First-principles data

Q: What does PBEsol give for Ta5WV4 (space group P4/mmm, no. 123)?
A: The volume is 16 Å3/atom.

Task: estimate the PBEsol result for Ba2TaSnO6 (space group P4/mmm, no. 123).
Answer: volume 14 Å3/atom

Q: What does PBEsol+D3 give for Ge3As2Sb (space group C2/m, no. 12) ((001) in-plane biaxial strain of -1.5%) (remark: doubtful: it relaxed to a cell whose proportions differ from the given one's by over 8%)?
A: The volume is 23 Å3/atom.

Task: estimate the GFN1-xTB (tight binding) result for Pb7STe6 (space group R-3m) (at 4 GPa).
Answer: volume 28 Å3/atom

Task: estimate the r²SCAN+rVV10 result for Ag4Co3IrTe8 (space group R-3m, no. 166).
Answer: volume 25 Å3/atom

Q: What does MACE-MPA-0 (machine-learned potential) give for Cu12Ga3Ge (space group Fmm2, no. 42) ((100) in-plane biaxial strain of +1%)?
A: The volume is 13 Å3/atom.

Task: estimate the r2SCAN result for CaWO4 (space group I41/a).
Answer: volume 13 Å3/atom
In experiments on it, the volume is 13.03 Å³/atom (diffraction).

Task: estimate the OFR2 result for Fe7Pt (space group P4/mmm, no. 123).
Answer: volume 12 Å3/atom

Task: estimate the PBEsol result for BaMn2NP (space group Cmcm, no. 63) (pressure: 2.5 GPa) (remark: not the ground state).
Answer: volume 14 Å3/atom

Task: estimate the HSE06 result for Te (space group Pm-3m, no. 221) (pressure: 6 GPa).
Answer: volume 29 Å3/atom
As measured, Te (P3121) at ambient pressure has a volume of 33.94 Å³/atom (diffraction).

Task: estimate the rev-vdW-DF2 result for ordered MoSe0.25Te1.75 (space group P3m1, no. 156).
Answer: volume 25 Å3/atom

Task: estimate the rVV10 result for beta-GeS2 (space group P21/c).
Answer: volume 26 Å3/atom
When it is measured, the volume is 25.78 Å³/atom (diffraction).